Relaxed structures from a DFT study of interstitial Mn in PbZrO3 (Pbam)

They can include metastable forms and reference structures, such as a clean host or a free molecule. Learned potentials proposed many of the starting structures, and made any amorphous part.

A periodic cell (MnO48Pb16Zr16, charge +1, atomic moments summing to 2 μB), relaxed in r2SCAN:
81
Lattice="-5.9157 0 8.2202 5.9157 0 8.2202 0 11.8259 0" pbc="T T T"
O 0.185 2.81 1.778
O -0.203 9.008 1.836
Zr -1.416 7.376 2.046
Zr 1.476 4.429 2.053
O -0.014 5.873 2.154
O 0.053 11.822 2.427
Pb -1.697 4.429 3.947
Pb 1.181 1.491 4.052
O -1.261 1.819 4.105
O 1.406 4.094 4.114
O -1.639 7.733 4.091
O 1.347 9.936 4.113
Pb -1.166 10.345 4.084
Pb 1.817 7.432 4.189
O 0.115 0.073 5.806
O -2.889 5.829 5.788
O 2.99 5.859 5.848
O -2.853 11.689 5.966
Zr -1.53 1.412 6.142
Zr 1.449 4.428 6.127
O 0.054 5.983 6.103
Zr -1.418 7.44 6.134
O 3.061 11.676 6.06
Zr 4.376 1.372 6.196
Zr -4.375 10.334 6.176
Zr 1.523 10.342 6.163
O -2.906 2.924 6.34
O -3.239 8.615 6.292
O 2.682 8.624 6.34
O -0.248 9.077 6.344
O 3.034 2.954 6.372
O 0.076 2.891 6.498
Pb -1.586 4.535 7.622
O -1.194 1.047 8.214
O 4.739 1.078 8.236
Pb 1.143 1.503 8.179
Pb -4.701 1.564 8.207
O 1.79 4.74 8.227
O -4.171 4.772 8.193
O 4.138 7.05 8.212
O -1.792 7.156 8.185
Pb -4.201 7.376 8.204
Pb 1.729 7.363 8.224
O -4.71 10.608 8.218
O 1.164 10.658 8.217
Pb 4.166 4.397 8.318
Pb -1.23 10.312 8.25
Pb 4.695 10.289 8.256
O -0.022 2.961 9.98
O 2.768 8.702 10.031
O -2.802 3.032 10.123
O 3.134 3.056 10.109
O -3.203 8.637 10.083
O -0.221 9.039 10.093
Zr -1.524 1.411 10.301
Zr 4.399 1.425 10.281
Mn -1.387 4.41 10.265
Zr 1.433 4.431 10.295
O -0.038 5.894 10.32
Zr -1.466 7.403 10.26
Zr -4.375 10.324 10.278
Zr 1.547 10.333 10.27
O -2.905 11.738 10.417
O 3.034 11.743 10.443
O 0.102 0.078 10.614
O -2.808 5.761 10.562
O 2.992 5.864 10.608
O 1.497 4.091 12.324
O -1.663 7.74 12.33
O 1.321 9.979 12.324
Pb -1.139 10.277 12.34
Pb 1.193 1.393 12.381
O -1.287 1.754 12.364
Pb 1.805 7.396 12.384
Pb -1.463 4.283 12.925
O 0.104 0.042 14.05
O 0.059 5.979 14.229
Zr 1.456 4.419 14.392
Zr -1.429 7.392 14.398
O -0.253 9.055 14.564
O 0.098 2.871 14.662

A periodic cell (MnO48Pb16Zr16, atomic moments summing to 2.9 μB), relaxed in r2SCAN with forces of up to 0.28 eV/Å left:
81
Lattice="-5.9157 0 8.2202 5.9157 0 8.2202 0 11.8259 0" pbc="T T T"
O 0.205 2.839 1.767
O -0.146 8.98 1.825
Zr -1.418 7.37 2.027
Zr -1.475 1.508 2.089
Zr 1.432 4.452 2.058
O -0.019 5.894 2.191
O 0.032 0.011 2.443
Pb 1.224 1.423 4.125
O -1.196 1.967 4.111
O 1.63 4.06 4.109
Pb -1.794 4.479 4.121
Pb 1.831 7.402 4.093
O -1.659 7.676 4.108
Pb -0.926 10.094 4.112
O 1.71 10.109 4.109
O 2.927 5.955 5.745
O 0.018 0.003 5.775
O -2.997 5.968 5.828
O -0.042 5.874 6.029
O -2.978 0.056 6.066
Zr -1.48 1.505 6.133
O 2.937 0.048 6.16
Zr 4.364 1.487 6.21
Zr 1.428 4.455 6.161
Zr -1.423 7.374 6.189
Zr -4.434 10.348 6.188
Zr 1.561 10.373 6.181
O -2.747 3.135 6.342
O 0.221 2.823 6.441
O 3.16 3.143 6.418
O -3.113 8.776 6.43
O -0.134 8.973 6.389
O 2.805 8.765 6.485
O -1.165 1.175 8.193
O 4.748 1.175 8.248
Pb -4.684 1.522 8.205
Pb 1.233 1.517 8.234
Pb -1.729 4.392 8.195
Pb 4.189 4.396 8.244
O -4.123 4.793 8.219
O 1.79 4.791 8.215
O -1.778 7.025 8.225
O 4.134 7.026 8.215
Pb -4.175 7.466 8.198
Pb 1.746 7.458 8.243
Pb -1.232 10.335 8.199
Pb 4.692 10.34 8.235
O -4.768 10.74 8.236
O 1.146 10.737 8.203
O -2.778 3.122 10.002
O -3.129 8.748 9.967
O 2.785 8.761 10.029
O -0.189 9.007 9.992
O 0.167 2.86 10.078
O 3.156 3.122 10.092
Zr -1.556 1.491 10.229
O -2.945 0.015 10.278
Zr 1.422 4.502 10.251
Zr -1.432 7.407 10.28
Zr -4.356 10.376 10.257
Zr 1.482 10.354 10.251
O 2.955 0.045 10.377
O -0.006 5.946 10.419
O -0.05 0.013 10.603
O 2.926 5.961 10.611
O -2.971 5.941 10.693
O -1.547 1.745 12.328
Pb 0.921 1.82 12.329
O 1.626 4.199 12.328
Pb 1.83 7.373 12.305
O -1.656 7.811 12.33
O 1.39 10.082 12.329
Pb -1.241 10.511 12.315
Mn 2.777 11.66 12.331
Pb -1.842 4.475 12.354
O -0.068 11.821 14.057
O -0.038 5.919 14.242
Zr 1.417 4.506 14.406
Zr -1.435 7.411 14.378
O 0.18 2.85 14.583
O -0.172 8.988 14.678

A periodic cell (MnO48Pb16Zr16, charge -4, atomic moments summing to 3.1 μB), relaxed in r2SCAN with forces of up to 0.17 eV/Å left:
81
Lattice="-5.9157 0 8.2202 5.9157 0 8.2202 0 11.8259 0" pbc="T T T"
O -0.013 0.025 1.932
O 0.419 8.528 1.903
Zr 1.431 4.449 2.037
Zr -1.452 7.431 2.041
O 0.172 2.861 2.135
O -0.037 5.876 2.428
Pb 1.416 7.287 3.97
Pb -1.507 10.252 4.026
O -1.34 1.589 4.118
O 1.726 4.106 4.104
Pb -1.756 4.492 4.092
O -1.521 7.853 4.122
O 1.065 10.218 4.11
Pb 1.115 1.72 4.156
O -3.002 5.984 5.742
O 2.928 6.005 5.74
O -0.001 5.932 5.803
O 0.193 2.893 6.106
Zr 1.489 10.393 6.129
O 2.808 0.205 6.174
Zr -1.588 1.443 6.17
Zr 4.394 1.499 6.186
O 3.248 3.283 6.23
Zr 1.418 4.506 6.156
Zr -1.488 7.377 6.188
O -3.108 0.147 6.27
O -2.756 3.178 6.281
O -0.029 0.057 6.367
O 2.967 8.904 6.358
Mn 4.305 10.46 6.366
O -0.032 8.868 6.539
O -2.909 8.902 6.561
Pb -1.46 10.211 8.044
Pb 1.222 1.159 8.209
O -1.312 1.722 8.205
O 4.556 1.768 8.22
Pb -1.725 4.196 8.164
Pb 4.184 4.265 8.192
O -4.252 4.661 8.214
O 1.753 4.667 8.199
O -1.56 6.864 8.172
O 4.356 7.177 8.242
Pb -4.375 7.614 8.222
Pb 1.48 7.673 8.236
Pb -4.626 1.099 8.323
O -4.452 10.526 8.259
O 1.503 10.508 8.261
Pb 4.438 10.296 9.117
O -2.895 8.805 9.725
O -0.075 8.817 9.691
O 0.071 0.204 10.088
O -3.158 0.311 10.13
O -2.742 3.232 10.106
O 2.922 0.055 10.243
O 3.159 3.177 10.176
Zr -1.474 7.324 10.198
O 2.514 8.509 10.159
Zr -1.549 1.549 10.257
Zr 4.359 1.515 10.27
O 0.132 2.963 10.316
Zr 1.449 4.471 10.251
O 0.134 6.021 10.449
Zr -4.182 10.314 10.39
Zr 1.245 10.339 10.391
O -3.068 6.041 10.637
O 3.028 5.921 10.716
Pb -1.437 10.231 11.949
Pb 1.633 7.361 12.142
O -1.346 1.562 12.311
Pb 1.121 1.773 12.334
O 1.673 4.133 12.317
O -1.433 7.769 12.251
O 1.925 10.124 12.349
Pb -1.764 4.516 12.49
O -0.14 5.788 14.191
O 0.197 2.851 14.265
Zr 1.415 4.495 14.385
Zr -1.463 7.436 14.354
Zr 1.417 10.335 14.356
O -0.071 11.815 14.451
O 0.156 8.71 14.627

A periodic cell (MnO48Pb16Zr16, charge -4, atomic moments summing to 1.3 μB), relaxed in r2SCAN with forces of up to 0.14 eV/Å left:
81
Lattice="-5.9157 0 8.2202 5.9157 0 8.2202 0 11.8259 0" pbc="T T T"
O -0.001 0.041 1.927
Zr 1.43 4.448 2.048
Zr -1.437 7.438 2.029
O 0.449 8.483 1.976
O 0.146 2.876 2.16
O -0.049 5.862 2.461
Pb 1.44 7.292 3.941
Pb -1.561 10.277 3.973
O -1.364 1.565 4.124
O 1.729 4.138 4.107
Pb -1.753 4.506 4.055
O -1.573 7.88 4.117
O 1.121 10.243 4.105
Pb 1.093 1.743 4.177
O -0.017 5.937 5.814
O -3.03 6.013 5.753
O 2.947 6.037 5.788
O 0.189 2.897 6.097
Zr 1.42 4.527 6.148
Zr 1.456 10.413 6.13
O 2.741 0.246 6.196
Zr -1.636 1.43 6.172
Zr 4.37 1.471 6.173
O 3.252 3.29 6.228
Zr -1.486 7.396 6.179
O -0.076 0.047 6.347
O -3.146 0.118 6.313
O -2.776 3.167 6.305
Mn 4.194 10.535 6.342
O 2.968 8.952 6.422
O -0.017 8.871 6.529
O -2.851 8.957 6.582
Pb -1.462 10.23 8.053
Pb 1.185 1.204 8.204
O -1.301 1.713 8.202
O 4.586 1.783 8.216
Pb -1.732 4.178 8.176
Pb 4.193 4.264 8.161
O -4.281 4.692 8.217
O 1.749 4.655 8.188
O -1.614 6.899 8.169
O 4.429 7.247 8.237
Pb -4.298 7.526 8.237
Pb 1.519 7.672 8.214
Pb -4.674 1.109 8.278
O -4.603 10.446 8.266
O 1.494 10.557 8.258
Pb 4.444 10.297 8.99
O -0.043 8.806 9.632
O -2.833 8.912 9.868
O -3.064 0.169 10.131
O 0.088 0.221 10.109
O -2.797 3.172 10.061
O 2.559 8.559 10.129
O 3.138 3.151 10.184
Zr 1.444 4.471 10.234
Zr -1.447 7.342 10.191
O 2.951 0.013 10.268
Zr -1.561 1.53 10.263
Zr 4.353 1.51 10.265
O 0.122 2.965 10.287
Zr -4.275 10.309 10.348
Zr 1.252 10.338 10.342
O 0.134 6.02 10.399
O -3.073 6.064 10.599
O 3.04 5.918 10.677
Pb -1.285 10.208 12.095
Pb 1.654 7.359 12.168
O -1.335 1.619 12.309
Pb 1.113 1.79 12.321
O 1.646 4.154 12.314
O -1.379 7.697 12.252
O 1.873 10.127 12.354
Pb -1.727 4.576 12.551
O -0.192 5.732 14.21
O 0.215 2.822 14.297
Zr -1.42 7.529 14.345
Zr 1.397 4.492 14.385
Zr 1.34 10.264 14.374
O -0.099 11.791 14.467
O 0.445 8.404 14.572

A periodic cell (MnO48Pb16Zr16, atomic moments summing to 3 μB), relaxed in r2SCAN:
81
Lattice="-5.9157 0 8.2202 5.9157 0 8.2202 0 11.8259 0" pbc="T T T"
O 0.183 2.754 1.786
O -0.093 8.894 1.788
O -0.242 5.699 2.12
Zr -1.443 7.386 2.056
O -0.03 11.777 2.429
Pb -1.576 4.427 3.866
Pb 1.194 1.491 4.013
O -1.268 1.823 4.108
O 1.319 4.136 4.103
O -1.625 7.694 4.1
O 1.353 9.947 4.107
Pb 1.804 7.345 4.231
Pb -1.14 10.349 4.177
O 0.095 0.04 5.771
O -2.89 5.818 5.849
O 2.979 5.861 5.815
O -2.839 11.68 5.982
O 3.075 11.676 6.011
Zr -1.523 1.407 6.14
Zr 1.486 4.398 6.131
O 0.06 5.968 6.135
Zr 4.406 1.377 6.183
Zr -1.419 7.43 6.153
Zr -4.374 10.337 6.167
Zr 1.55 10.337 6.169
O 3.018 2.931 6.277
O -3.208 8.639 6.333
O -0.234 9.069 6.333
O -2.895 2.929 6.362
O 2.698 8.629 6.381
O 0.07 2.896 6.488
Pb -1.529 4.509 7.591
O -1.18 1.085 8.215
O 4.7 1.079 8.229
Pb 1.207 1.495 8.175
Pb -4.673 1.562 8.217
O -4.24 4.73 8.199
O 1.789 4.699 8.226
O 4.123 6.99 8.215
O -1.751 7.124 8.189
O -4.726 10.674 8.216
O 1.2 10.673 8.212
Pb 4.27 4.448 8.34
Pb -4.152 7.386 8.265
Pb 1.713 7.351 8.255
Pb -1.226 10.276 8.297
Pb 4.728 10.284 8.267
O 0.278 2.678 10.044
O 2.855 8.766 9.992
O -3.026 8.868 9.955
O -0.113 8.961 10.026
O -2.829 3.029 10.119
O 3.231 3.163 10.175
Zr -1.505 1.45 10.272
Zr 4.395 1.426 10.274
Zr -4.446 4.425 10.257
Zr 1.433 4.414 10.284
Mn -1.615 4.588 10.28
O -0.057 5.858 10.32
Zr -1.475 7.404 10.287
Zr -4.364 10.345 10.284
Zr 1.545 10.312 10.277
O 2.892 0.051 10.441
O -2.986 0.031 10.455
O -3.127 6.066 10.493
O 2.867 5.946 10.637
O -0.031 11.749 10.652
Pb 1.194 1.441 12.244
O -1.256 1.784 12.341
O 1.381 4.096 12.334
O -1.664 7.711 12.342
O 1.345 9.949 12.329
Pb -1.152 10.356 12.331
Pb 1.779 7.332 12.42
Pb -1.394 4.285 12.912
O 0.066 11.82 14.009
O 0.084 6.009 14.258
Zr 1.465 4.401 14.397
Zr -1.418 7.402 14.408
O -0.228 9.032 14.629
O 0.124 2.825 14.71

A periodic cell (MnO48Pb16Zr16, charge +1, atomic moments summing to 3.9 μB), relaxed in r2SCAN with forces of up to 0.10 eV/Å left:
81
Lattice="-5.9157 0 8.2202 5.9157 0 8.2202 0 11.8259 0" pbc="T T T"
O -0.137 8.966 1.815
O 0.117 2.887 1.905
Mn 1.387 1.419 2.067
Zr 1.427 4.497 2.059
Zr -1.424 7.393 2.058
O -0.006 5.918 2.212
O -0.081 11.781 2.285
Pb -1.76 4.41 4.019
O -1.632 1.772 4.092
O 1.695 4.134 4.117
Pb 1.817 7.37 4.149
O -1.615 7.774 4.103
O 1.297 10.003 4.103
Pb -1.124 10.373 4.147
Pb 1.539 1.605 4.721
O 0.028 0.032 5.801
O -2.859 5.84 5.763
O 3.044 5.884 5.792
O 0.124 6.05 5.997
O 3.047 11.707 6.03
Zr -1.492 1.475 6.111
Zr -4.366 10.28 6.14
O -2.909 11.754 6.12
Zr 4.418 1.481 6.171
Zr 1.436 4.519 6.183
Zr -1.411 7.378 6.151
Zr 1.535 10.31 6.174
O 0.081 2.939 6.276
O -3.204 8.631 6.33
O 3.089 3.066 6.431
O 2.72 8.668 6.357
O -0.25 9.076 6.379
O -2.882 2.994 6.497
Pb -4.503 1.377 7.59
O -1.153 1.181 8.21
O 4.641 1.171 8.195
Pb 4.205 4.345 8.191
Pb -1.778 4.352 8.205
O -4.136 4.826 8.21
O 1.763 4.812 8.217
O -1.779 7.053 8.204
O 4.161 7.07 8.21
Pb -4.163 7.39 8.238
Pb 1.757 7.43 8.245
Pb -1.232 10.326 8.222
Pb 4.72 10.365 8.241
O -4.711 10.571 8.189
O 1.169 10.719 8.2
Pb 1.268 1.441 8.293
O -2.785 3.085 10.024
O 3.153 3.139 9.984
O -3.078 8.757 10.046
O 2.83 8.79 10.007
O -0.124 8.957 9.973
O 0.248 2.757 10.13
O -3.069 0.079 10.324
O 2.766 0.141 10.336
Zr -1.477 1.456 10.271
Zr 4.335 1.465 10.254
Zr 1.442 4.467 10.267
Zr -1.399 7.376 10.269
Zr -4.402 10.25 10.259
Zr 1.507 10.316 10.265
O -0.014 5.877 10.428
O -2.95 5.925 10.621
O 2.956 5.928 10.643
O -0.066 11.778 10.609
Pb 1.282 1.473 12.153
O -1.467 1.792 12.32
O 1.691 4.058 12.316
Pb -1.785 4.437 12.29
O -1.603 7.759 12.319
O 1.32 10.011 12.311
Pb 1.811 7.363 12.371
Pb -1.177 10.323 12.434
O 0.083 0.076 14.075
O 0.131 6.039 14.216
Zr 1.444 4.479 14.349
Zr -1.405 7.378 14.388
O -0.268 9.101 14.525
O 0.079 2.95 14.559

A periodic cell (MnO48Pb16Zr16, charge +1, atomic moments summing to 3.8 μB), relaxed in r2SCAN with forces of up to 0.14 eV/Å left:
81
Lattice="-5.9157 0 8.2202 5.9157 0 8.2202 0 11.8259 0" pbc="T T T"
O 0.138 2.876 1.814
O -0.214 9.036 1.781
Zr 1.425 4.489 2.025
Zr 1.462 10.332 2.045
Zr -1.424 7.403 2.06
O 0.036 5.971 2.189
O -0.024 0.029 2.426
O -1.684 1.765 4.109
Pb 0.925 1.77 4.104
O 1.667 4.169 4.108
Pb -1.811 4.473 4.099
Pb 1.799 7.432 4.119
O -1.627 7.779 4.109
O 1.25 9.947 4.108
Pb -1.211 10.437 4.113
O -0.018 0.033 5.791
O -2.912 5.886 5.759
O 3.026 5.854 5.826
O 0.052 5.985 6.027
O 2.976 11.8 6.044
O -2.95 11.817 6.123
Zr -1.566 1.48 6.182
Zr 1.427 4.486 6.19
Zr -1.422 7.402 6.159
Zr 1.461 10.334 6.172
Zr -4.362 10.367 6.21
O 2.735 8.706 6.337
O 0.131 2.881 6.405
O -3.164 8.705 6.401
O -0.222 9.044 6.43
O 3.093 3.041 6.474
O -2.826 3.071 6.504
O -1.175 1.092 8.213
O 4.74 1.093 8.224
Pb 1.274 1.533 8.151
Pb -1.751 4.403 8.218
Pb 4.165 4.403 8.214
O -4.14 4.844 8.208
O 1.773 4.842 8.229
O -1.791 7.074 8.212
O 4.122 7.07 8.225
Pb -4.196 7.44 8.228
Pb 1.721 7.439 8.213
Pb 4.665 10.322 8.19
O -4.75 10.688 8.235
O 1.166 10.687 8.201
Pb -4.641 1.534 8.281
Pb -1.252 10.325 8.254
O 3.1 3.083 9.943
O 0.162 2.86 10
O -2.812 3.051 9.968
O 2.764 8.717 10.027
O -3.17 8.719 10.094
O -0.18 9.009 10.085
Zr -1.427 1.538 10.206
Zr -1.424 7.352 10.247
Zr 1.555 10.365 10.229
O 2.956 0.001 10.316
Zr 4.349 1.48 10.255
Zr 1.436 4.455 10.29
O 0.031 5.934 10.422
O -2.944 11.806 10.391
O 0.058 0.033 10.617
O -2.902 5.866 10.611
O 2.993 5.895 10.678
Mn -2.859 0.13 12.327
Pb 1.295 1.304 12.325
O -1.519 1.701 12.328
O 1.672 4.048 12.329
Pb -1.821 4.503 12.32
Pb 1.839 7.413 12.34
O -1.627 7.649 12.33
Pb -0.933 10.03 12.332
O 1.514 10.099 12.329
O 0.063 0.037 14.04
O 0.046 5.946 14.235
Zr -1.429 1.538 14.45
Zr 1.438 4.452 14.366
Zr -1.422 7.348 14.412
O -0.186 9.012 14.574
O 0.153 2.867 14.658

A periodic cell (MnO48Pb16Zr16, atomic moments summing to 3 μB), relaxed in r2SCAN with forces of up to 0.14 eV/Å left:
81
Lattice="-5.9157 0 8.2202 5.9157 0 8.2202 0 11.8259 0" pbc="T T T"
O 0.046 2.962 1.807
O -0.2 9.039 1.751
Zr 1.43 4.441 2.013
Zr -1.388 7.397 2.052
Zr 1.517 10.319 2.147
O 0.131 6.03 2.179
O 0.021 0.054 2.424
Pb 0.984 1.585 4.09
O -1.815 1.696 4.1
O 1.715 4.21 4.095
Pb -1.795 4.403 4.072
Pb 1.76 7.343 4.127
O -1.58 7.773 4.099
O 0.991 9.749 4.099
Pb -1.292 10.31 4.167
O -2.833 5.853 5.738
O 0.04 0.073 5.751
O 3.117 5.817 5.844
O 0.175 6.075 6.019
O 3.063 11.797 6.02
Zr 1.523 10.328 6.053
Zr -1.523 1.476 6.166
Zr 1.432 4.427 6.181
Zr -1.384 7.391 6.153
Zr -4.348 10.346 6.215
O 0.014 2.99 6.348
O -3.176 8.673 6.334
O 2.722 8.659 6.274
O -2.838 11.721 6.258
O -0.277 9.107 6.385
O -2.898 3 6.519
O 3.071 3.033 6.451
Pb -4.642 1.404 8.117
O 1.212 10.63 8.13
O -1.176 1.127 8.198
O 4.743 1.132 8.215
Pb -1.738 4.354 8.215
Pb 4.185 4.353 8.206
O -4.127 4.886 8.202
O 1.78 4.878 8.21
O -1.748 7.117 8.195
O 4.153 7.098 8.218
Pb 1.735 7.408 8.175
Pb 4.69 10.332 8.244
Pb -1.242 10.359 8.194
Pb -4.191 7.428 8.256
O -4.688 10.64 8.279
Pb 1.306 1.355 8.36
O 3.049 3.033 9.919
O -2.833 3.042 9.958
O 0.072 2.99 9.951
O 2.796 8.719 10.043
O -3.156 8.688 10.127
O -0.178 9.052 10.125
O 2.995 11.806 10.126
Zr -1.427 1.555 10.202
Zr -1.401 7.335 10.224
Zr 1.569 10.326 10.21
Zr 4.392 1.465 10.258
Zr 1.45 4.446 10.266
O 0.213 0.198 10.386
O 0.139 6.021 10.415
O -2.868 11.807 10.411
O -2.812 5.828 10.563
O 3.058 5.871 10.672
Mn -2.755 0.066 12.325
Pb 1.368 1.191 12.304
O -1.413 1.671 12.319
O 1.693 4.09 12.32
Pb -1.815 4.491 12.309
O -1.563 7.645 12.322
Pb -1.041 9.91 12.323
O 1.588 10.375 12.314
Pb 1.843 7.307 12.358
O 0.24 0.217 14.238
O 0.173 6.049 14.213
Zr -1.422 1.556 14.435
Zr 1.457 4.438 14.372
Zr -1.398 7.326 14.417
O -0.208 9.066 14.532
O 0.057 3.012 14.704

A periodic cell (MnO48Pb16Zr16, charge -4, atomic moments summing to 2.7 μB), relaxed in r2SCAN with forces of up to 0.18 eV/Å left:
81
Lattice="-5.9157 0 8.2202 5.9157 0 8.2202 0 11.8259 0" pbc="T T T"
O 0.299 2.73 1.843
O -0.073 8.886 1.76
Zr 1.441 4.456 2.058
Zr -1.436 7.363 2.054
O -0.246 11.657 2.095
O -0.15 5.755 2.156
Pb 1.324 1.635 4.138
O -1.084 1.786 4.102
O 1.514 4.017 4.11
Pb -1.847 4.416 4.105
Pb 1.71 7.452 4.093
O -1.501 7.713 4.124
Pb -1.284 10.231 4.126
O 1.268 10.206 4.066
O 2.825 6.032 5.691
O -3.104 0.164 5.938
O -3.082 6.083 5.947
O -0.136 5.777 6.129
O -0.226 11.62 6.062
Zr -1.492 1.508 6.151
Zr 4.353 1.548 6.16
O -2.699 3.202 6.216
Zr 1.441 4.449 6.172
Zr 4.442 7.304 6.18
Zr -1.423 7.387 6.187
Zr 1.6 10.384 6.164
O 2.636 0.339 6.282
O 0.322 2.699 6.319
O 3.233 3.294 6.33
O -0.016 8.892 6.409
O -2.949 8.932 6.523
O 2.876 8.852 6.737
Pb -1.187 10.41 8.007
Pb -4.116 7.668 8.121
O -4.699 10.591 8.109
O -1.306 1.313 8.163
Pb 1.307 1.333 8.2
Pb -4.71 1.364 8.193
Pb 4.278 4.435 8.207
O 1.798 4.644 8.211
O -4.109 4.738 8.249
O 4.215 6.966 8.216
O 4.558 1.391 8.258
Pb -1.65 4.54 8.278
O -1.765 7.066 8.278
O 1.22 10.709 8.261
Pb 1.707 7.579 8.374
Pb 4.547 10.292 8.417
O 3.016 8.954 9.862
O 0.184 8.682 10.005
O -3.061 8.877 9.976
O -2.705 3.263 10.076
O -0.215 5.672 10.107
O -3.229 0.247 10.167
Zr -1.558 1.533 10.247
O 0.194 2.778 10.19
Zr 1.387 4.433 10.234
Zr -4.432 10.432 10.178
Zr 4.414 1.511 10.285
O 3.226 3.235 10.27
Zr -1.419 7.43 10.368
O -0.219 11.735 10.367
O 2.795 0.169 10.463
O 2.795 6.102 10.525
Zr 1.376 10.371 10.501
O -3.057 6.035 10.75
Mn -0.423 0.05 12.318
Pb 1.775 1.501 12.321
O -1.712 1.644 12.319
O 1.511 4.471 12.346
Pb -1.612 4.632 12.289
O -0.866 6.872 12.348
O 2.125 9.727 12.312
Pb 1.616 7.26 12.366
Pb -1.808 9.694 12.396
Zr 1.376 10.39 14.136
O -0.2 11.785 14.271
Zr 1.416 4.44 14.449
O -0.065 8.808 14.363
O 0.216 2.781 14.538
O -0.203 5.659 14.572

A periodic cell (MnO96Pb32Zr32, charge +3, atomic moments summing to 3.8 μB), relaxed in r2SCAN:
161
Lattice="0 11.8259 -8.2202 0 -11.8259 -8.2202 -11.8314 0 -8.2202" pbc="T T T"
O -8.878 -0.061 -22.465
O -10.544 -1.866 -20.551
O -10.209 4.061 -20.555
Pb -10.64 1.443 -20.421
O -8.952 0.013 -18.68
O -5.842 0.094 -18.693
Zr -10.404 -7.382 -18.494
Zr -10.314 -1.51 -18.488
Zr -7.531 1.45 -18.508
Zr -10.405 4.445 -18.502
O -5.795 2.881 -18.359
O -6.155 -2.78 -18.338
O -11.611 2.776 -18.286
O -8.691 3.11 -18.296
O -11.65 -9.015 -18.25
O -9.075 -3.094 -18.234
Pb -4.628 1.344 -17.118
Pb -10.589 -10.331 -16.502
Pb -7.132 -1.481 -16.494
O -4.721 -1.303 -16.457
O -7.206 1.207 -16.462
Pb -7.651 4.338 -16.464
Pb -7.678 -7.449 -16.417
O -10.025 -7.029 -16.434
O -7.692 -4.752 -16.434
Pb -10.116 -4.422 -16.428
O -10.671 -1.147 -16.437
O -1.141 1.099 -16.446
Pb -10.602 1.509 -16.407
O -10.03 4.746 -16.444
O -7.686 7.043 -16.444
Pb -10.106 7.416 -16.448
O -11.73 -8.931 -14.676
O -8.72 -8.747 -14.634
O -9.119 -3.146 -14.6
O -3.139 -3.106 -14.58
O -6.181 -2.72 -14.552
O -11.629 2.8 -14.613
O -3.019 2.815 -14.576
O -8.641 3.115 -14.599
O -9.093 8.706 -14.649
O -5.693 2.814 -14.54
Zr -7.526 -10.387 -14.38
Zr -10.403 -7.381 -14.374
Zr -4.503 -7.356 -14.377
Zr -7.355 -4.443 -14.39
Zr -4.417 -1.567 -14.393
Zr -10.281 -1.476 -14.388
Zr -7.465 1.459 -14.375
Mn -4.37 1.49 -14.412
Zr -1.372 1.467 -14.378
Zr -10.399 4.431 -14.385
Zr -4.483 4.536 -14.355
Zr -7.372 7.366 -14.395
Zr -10.324 10.322 -14.393
O -11.737 -5.836 -14.259
O -8.825 -0.049 -14.265
O -3.066 0.112 -14.319
O -11.825 5.889 -14.26
O -5.867 -5.841 -14.216
O -5.718 0.194 -14.192
O -5.917 5.932 -14.23
O -2.873 5.805 -14.058
O -8.825 -5.935 -13.992
O -2.948 -5.919 -14.005
O -11.818 -0.002 -14.01
O -0.037 -0.045 -14.007
O -8.877 5.909 -13.989
Pb -4.819 -10.301 -12.475
Pb -1.797 -7.408 -12.365
Pb -10.054 -4.45 -12.383
Pb -7.101 10.233 -12.424
O -7.262 -10.061 -12.343
O -4.264 -7.725 -12.335
Pb -7.716 -7.403 -12.315
Pb -4.117 -4.495 -12.33
O -1.589 -4.111 -12.326
O -7.566 -4.02 -12.329
O -10.515 -1.85 -12.333
O -4.64 -1.783 -12.332
Pb -1.141 -1.54 -12.295
Pb -10.673 1.46 -12.347
O -7.327 1.771 -12.307
O -1.306 1.827 -12.325
O -10.199 4.066 -12.324
O -4.289 4.16 -12.303
Pb -7.726 4.393 -12.332
Pb -10.054 7.341 -12.348
Pb -4.083 7.419 -12.332
O -7.595 7.797 -12.339
O -4.629 10.003 -12.339
Pb -7.083 -1.595 -12.241
Pb -1.796 4.419 -12.2
Pb -4.627 1.543 -11.685
O -8.865 -5.922 -10.67
O -0.036 -0.034 -10.654
O -8.885 5.918 -10.667
O -2.935 -5.948 -10.631
O -2.943 5.894 -10.602
O -5.892 -5.866 -10.464
O -5.923 0.019 -10.522
O -8.936 0.001 -10.355
O -3.04 0.059 -10.42
O -0.019 5.877 -10.421
O -5.925 5.953 -10.399
O -3.012 -11.808 -10.319
Zr -4.508 -7.349 -10.288
O -0.032 -5.957 -10.345
Zr -7.37 -4.462 -10.273
Zr -1.42 -4.458 -10.282
Zr -10.334 -1.503 -10.273
Zr -4.389 -1.517 -10.263
Zr -7.53 1.441 -10.28
Zr -1.505 1.452 -10.257
Zr -4.512 4.527 -10.262
Zr -7.379 7.389 -10.276
Zr -1.406 7.366 -10.27
Zr -4.391 10.27 -10.303
O -3.156 -3.119 -10.06
O -6.167 -2.769 -10.116
O -5.69 2.796 -10.066
O -2.783 3.075 -10.11
O -3.167 8.667 -10.109
O -2.836 -8.798 -10.005
O -9.071 -3.091 -10.014
O -0.216 -2.815 -10.039
O -8.686 3.109 -10.004
O -0.202 8.995 -10.009
Pb -1.771 -7.385 -8.309
O -4.148 -7.031 -8.214
O -1.804 -4.794 -8.219
Pb -4.174 -4.395 -8.22
Pb -7.158 -1.515 -8.218
Pb -1.214 -1.523 -8.192
O -4.731 -1.246 -8.218
O -10.693 -1.126 -8.219
O -1.168 1.142 -8.217
O -7.131 1.184 -8.206
Pb -1.756 4.374 -8.213
O -4.133 4.786 -8.21
O -1.8 7.043 -8.217
Pb -4.159 7.408 -8.222
Pb -1.232 10.311 -8.225
Pb -4.769 1.46 -8.089
O -0.235 -2.793 -6.387
O -2.773 3.092 -6.395
O -0.199 8.99 -6.42
O -3.194 -3.166 -6.349
O -6.183 -2.771 -6.326
O -5.738 2.826 -6.331
Zr -1.407 -4.472 -6.162
Zr -4.376 -1.483 -6.173
Zr -1.535 1.462 -6.16
Zr -1.407 7.359 -6.163
O -2.94 -0.03 -6.042
O -5.878 0.041 -5.9
Pb -1.137 -1.489 -4.177
O -1.627 -4.13 -4.112
O -1.333 1.825 -4.111
O -0.026 -0.022 -2.451
Zr -1.502 1.447 -2.065
